At the DFT (PBE) level, SnGeSi2O8 [Pmmm] (+2.25% shear strain between [100] and [001]) shows a computed band gap of 1.79 eV.
According to PBE+D3(BJ), Al₃B₅N₄P₄ [Cm, #8] (uniaxial strain ε = -1.5% along [100]) has a computed band gap of 0.00 eV.
At the PBE0@PBE level, K₂CaC₂O₆ [R-3m, #166] ((10-10) plane strained biaxially by -3%, remaining dimensions unchanged) shows a computed band gap of 7.49 eV.
In experiments on unstrained AgAlO2 (Pna21), the band gap is 2.95 eV (powder). At the DFT (PBEsol) level, silver aluminate [P3m1, #156] (in the unit cell of AgGaO₂) shows a computed band gap of 0.00 eV.
Experiment gives unstrained Li2CO3 (C2/c) an optical gap of 7.5 eV (roughly, between 7.1 and 7.6 eV by the onset's assumed shape, at 295 K, by reflection electron energy loss spectroscopy). At the mBJ level, monoclinic lithium carbonate ((001) in-plane biaxial strain of +2.4%) shows a computed band gap of 7.58 eV.
Experimentally, unstrained MoN (hexagonal, ordered, P63mc) has a band gap of 0 eV (a metal, no gap). According to DFT (PBEsol), delta2-molybdenum mononitride (+2% [1-100] uniaxial strain, lateral dimensions fixed) has a computed band gap of 0.00 eV.
Experimentally, Si0.5Ge0.5 (alloy, amorphous) has an optical gap of 1.43 eV (film, hydrogenated a-Si,Ge:H, about 50 at.% Ge, magnetron sputtered, Tauc plot). According to GW (G₀W₀@PBE), 2H-SiGe has a computed band gap of 0.89 eV.
According to HSE06@PBE, P₂TeO₈ [C2/m, #12] has a computed band gap of 2.75 eV.
In the lab, NiSi (Pnma) shows a band gap of 0 eV (metallic, no gap). According to RPBE, nickel monosilicide [F-43m, #216] has a computed band gap of 0.00 eV.
According to rev-vdW-DF2, ReWS2Se2 [P-6m2] has a computed band gap of 0.00 eV.
When unstrained HfO2 (monoclinic, P21/c) is measured, the band gap is 5.7 eV. According to PBE0, monoclinic hafnia ((100) in-plane biaxial strain of -1%) has a computed band gap of 6.28 eV.
According to DFT (PBEsol), Fe₂Co₃Pt₃ [P-4m2, #115] (uniaxial strain ε = +1.2% along [001]) has a computed band gap of 0.00 eV.
Experiment gives SiO2 (amorphous, fused silica) a band gap of 8.9 eV. At the r2SCAN meta-GGA level, silica [I4₁/amd, #141] shows a computed band gap of 6.78 eV.
At the DFT (PBE) level, HfSnO₄ [Cmmm, #65] ((001) in-plane biaxial strain of +3%) shows a computed band gap of 2.16 eV.
According to r²SCAN+rVV10, MoAsI [R3m, #160] (uniaxial strain ε = +1% along [1-100]) has a computed band gap of 0.00 eV.
According to TASK, Ba2TiSnO6 [Fm-3m] has a computed band gap of 3.84 eV.
According to PW91, a sheet of Sb2SeTe2 (+1.5% biaxial strain in its plane) has a computed band gap of 0.72 eV.
In experiments on InPO4 (orthorhombic, Cmcm), the band gap is 4.5 eV. According to DFT-LDA, indium phosphate [Pnma, #62] has a computed band gap of 2.92 eV.
At the HSE06 hybrid DFT level, a sheet of Cd₂SSe (in the unit cell of Sn₂SSe) shows a computed band gap of 1.27 eV.
Experimentally, unstrained BaTiO3 (Pm-3m) has a band gap of 3.41 eV (thermal gap from high-temperature equilibrium conductivity (above 600 C), conductivity minimum vs PO2). At the HSE06 hybrid DFT level, cubic BaTiO3 [Pm-3m] (+1.5% biaxial strain in the (110) plane) shows a computed band gap of 2.90 eV.
According to HSE06 hybrid DFT, SnHgSeTe [R3m, #160] has a computed band gap of 0.00 eV.
According to rev-vdW-DF2, SrSn₃O₄ [Cm, #8] (in the unit cell of BaSn₃O₄) has a computed band gap of 0.77 eV.
According to MS2, SnOHCl [Pmm2] has a computed band gap of 0.81 eV.
At the HSE06@PBE level, BaLaGaO₄ [I4mm, #107] (uniaxial strain ε = +3% along [001]) shows a computed band gap of 4.38 eV.